Task: estimate the r²SCAN result for tetragonal FeZn2 (I4/mmm, no. 139) (spins parallel).
Answer: volume 13.0 Å³ per atom

Task: estimate the HISS result for triclinic La4Pd3Rh (P-1, no. 2).
Answer: volume 25.4 Å³ per atom

Task: estimate the PBEsol result for WCu7 (I4/mmm).
Answer: volume 12.0 Å³ per atom

Task: estimate the rev-vdW-DF2 result for C2H4FNO (P-1).
Answer: volume 8.8 Å³ per atom
Experiment gives C2H4FNO (P-1) a volume of 9.67 Å³/atom (diffraction).

Task: estimate the PBEsol result for CrMo4Ni (P3m1).
Answer: volume 14.2 Å³ per atom

Q: What does r²SCAN give for orthorhombic ordered Mn2Ga0.5In0.5 (Cmmm, no. 65)?
A: The volume is 12.7 Å³ per atom.

Task: estimate the PBEsol result for tetragonal Co2MnPd (P4/nmm, no. 129).
Answer: volume 11.8 Å³ per atom

Q: What does HSE06 give for cubic LiNbOsSn (F-43m, no. 216)?
A: The volume is 15.6 Å³ per atom.

Task: estimate the r²SCAN result for monoclinic CaCu2SiTe3S (Pc, no. 7).
Answer: volume 26.7 Å³ per atom

Task: estimate the r²SCAN result for trigonal Tl2LiTiCl6 (P-3m1, no. 164).
Answer: volume 25.4 Å³ per atom

Q: What does PBEsol give for cubic Zn3CuS4 (P-43m, no. 215)?
A: The volume is 18.6 Å³ per atom.

Q: What does PET-MAD-S 1.6 (machine-learned potential) give for orthorhombic NbNiGe (Pnma, no. 62) (+1% biaxial strain in the (001) plane)?
A: The volume is 14.3 Å³ per atom.

Q: What does r²SCAN give for KMnCl3 (Pm-3m) (at 2 GPa)?
A: The volume is 23.8 Å³ per atom.

Q: What does PET-OMAD-S+D3(BJ) (machine-learned potential) give for beta-PbO (at 0.5 GPa)?
A: The volume is 17.4 Å³ per atom.
Experiment gives PbO (Pbcm) at ambient pressure a volume of 19.08 Å³/atom (diffraction).

Q: What does PET-OMat-S (machine-learned potential) give for monoclinic ZnAl2SnN4 (Cm, no. 8)?
A: The volume is 12.2 Å³ per atom.

Q: What does rMS-RPBEl give for tetragonal BaYMn4P4 (P4/mmm, no. 123) (at 6 GPa) (remark: doubtful)?
A: The volume is 15.8 Å³ per atom.

Task: estimate the vdW-DF-cx result for trigonal W2CoNi2Si4 (P3m1, no. 156).
Answer: volume 13.9 Å³ per atom

Task: estimate the rev-vdW-DF2 result for In2Mg2O5 (P-3m1).
Answer: volume 12.0 Å³ per atom

Task: estimate the SevenNet-0 (machine-learned potential) result for orthorhombic CaPdAg (Imma, no. 74).
Answer: volume 20.4 Å³ per atom

Q: What does PET-OMAD-S+D3(BJ) (machine-learned potential) give for trigonal ordered Ga0.875Al0.125Te0.125Se0.875 (P3m1, no. 156)?
A: The volume is 23.6 Å³ per atom.

Task: estimate the r²SCAN+rVV10 result for cubic BaSrAgSb (F-43m, no. 216).
Answer: volume 33.1 Å³ per atom

Q: What does LDA give for tetragonal CaY2GaO (P4/mmm, no. 123)?
A: The volume is 19.5 Å³ per atom.

Q: What does rSCAN give for SrFeAlSe4 (P4/nbm) (at 2 GPa)?
A: The volume is 25.6 Å³ per atom.

Task: estimate the r²SCAN result for hexagonal Hf4Al3 (P6/mmm, no. 191) (+1.5% biaxial strain in the (0001) plane).
Answer: volume 19.4 Å³ per atom